Calculations on SrAuAl4 [Cmcm] with DFT (r2SCAN) yield an rms group velocity of electrons at the Fermi energy of 8.04 10⁵ m/s, a plasma frequency ω$_p$ along a of 5.55 eV, a plasma frequency along the b axis of 3.43 eV and a plasma frequency ω$_p$ along c of 5.06 eV.
Calculations on WB [#194] with DFT (r2SCAN) yield a bulk modulus K of 317 GPa. Experiment gives WB (I41/amd) a bulk modulus of 381 GPa (powder, radial X-ray diffraction in a diamond anvil cell to 36 GPa).
With hybrid DFT (HSE06), we obtain for In2AsP [I-42d] a formation enthalpy of -0.3 eV per atom.
With AMSET without the carriers' screening of phonons (r²SCAN's bands fitted to HSE06's, with spin-orbit coupling), we obtain for Cd$_2$SbAs [#19] (temperature: 600, bands: hse06, carriers: electrons, doping: 19) a fraction of electron scattering due to polar phonons in the pure crystal at 600 K of 89 %, an electron POP scattering rate at 600 K (undoped crystal) of 55.1 per ps, an electrical conductivity σ calculated with AMSET for 10¹⁹ cm⁻³ electron doping at 600 K of 144 S/cm and a Seebeck coefficient calculated with AMSET at 600 K and an electron concentration of 10¹⁹ cm⁻³ of -350 μV K⁻¹.
With revTPSS, we obtain for pyrochlore Rh$_2$Y$_2$O$_7$ a formation enthalpy of -2.1 eV per atom.
With DFT (r2SCAN), we obtain for Sn3GeTe4 [R3m] (temperature: 300) a c-axis phonon thermal conductivity κ$_{ph}$ at T = 300 K (Boltzmann transport equation, r²SCAN meta-GGA) of 0.77 W m-1 K-1.
Calculations on ZrNb2Pb [P42/mmc] with DFT (r2SCAN) yield a formation enthalpy of 0.0 eV per atom.
With DFT (r2SCAN), we obtain for Si2C5 [Pna21] an absolute ratio of negative- to positive-Grüneisen mode contributions to thermal expansion at 300 K, calculated with r²SCAN of 5 %, a lowest linear thermal expansion coefficient in any direction at 300 K (r2SCAN) of 5.2 ppm/K and a maximum directional CTE α$_{max}$ (r2SCAN, 300 K) of 17.9 ppm/K.
Calculations on Ga2Ge2SeS [R3m] with r²SCAN+D4 yield a total magnetic moment per atom of 0.0 μB per atom.
Calculations on Cd2Sn2Sb3As [C2] with HSE06+D3 yield a mean atomic volume of 32 A^3/atom.
With anisotropic Eliashberg theory in r²SCAN, we obtain for Al$_2$MgSi$_2$ [#164] (spin-orbit: if heavy) a r2SCAN superconducting critical temperature from the anisotropic Eliashberg equations with any spin–orbit coupling (SOC) correction applied of 0.0 K.
With r²SCAN+rVV10, we obtain for SnHgCu$_2$Te$_2$Se$_2$ [#5] a mean atomic volume of 27 A^3/atom.
With DFT (r2SCAN), we obtain for Hf$_4$ZnSe$_8$ [#216] a formation enthalpy of -1.4 eV per atom.
With r²SCAN+rVV10, we obtain for a BONH$_2$(021) slab [#2] an E$_{surf}$ of 0.2 J/m^2.
With BSE on r²SCAN, we obtain for CsOF$_8$P [#11] (element: O) an energy of the first O K-edge peak below the conduction band minimum (BSE) of 9.1 eV and a linear dichroism at the O 1s absorption edge of 24.29 Mb.
Calculations on Hf$_4$Cr$_3$Ag$_2$Si$_3$O$_{24}$ [#30] with DFT (r2SCAN) yield a static dielectric constant of 10.